Computed values

* Sc5Ga2C3 (#166): MACE-MPA-0 (machine-learned potential) mean atomic volume 16 Å3/atom
* D022 vanadium trialuminide: MS-B86bl mean atomic volume 15 Å3/atom
* HfZrN2 (#187): PBEsol mean atomic volume 12 Å3/atom
* Ba4Au8SnBiAs6 (#121): r2SCAN mean atomic volume 24 Å3/atom
* CuSbSn (R-3m): SOGGA11 mean atomic volume 24 Å3/atom
* Ni2Cu2Al3 (#107), +2.4% biaxial strain in the (001) plane: r2SCAN+rVV10 mean atomic volume 12 Å3/atom
* BaIrRhO6 (#162): SevenNet-l3i5 (machine-learned potential) mean atomic volume 15 Å3/atom
* MnFe2PdCo2 (P4mm): HSEsol mean atomic volume 13 Å3/atom
* WMo (#35): r2SCAN mean atomic volume 16 Å3/atom
* B2SbAs (#115): MACE-MPA-0 (machine-learned potential) mean atomic volume 16 Å3/atom
* PbGe4Se5 (#71): SevenNet-l3i5 (machine-learned potential) mean atomic volume 24 Å3/atom
* Y4AsSb2Se (#10): LDA mean atomic volume 25 Å3/atom
* V3Mo2Cr4 (P-3m1), at 5 GPa: PBEsol mean atomic volume 12 Å3/atom
* NbCoGe (#62): r2SCAN mean atomic volume 14 Å3/atom
* strontium lanthanum gallate (#107): WC mean atomic volume 13 Å3/atom
* C6H8N2O2 (#14), +1.2% biaxial strain in the (001) plane: rVV10 mean atomic volume 9 Å3/atom [experiment: unstrained C6H8N2O2 (P21/c): volume 8.64 Å³/atom (173 K, diffraction)]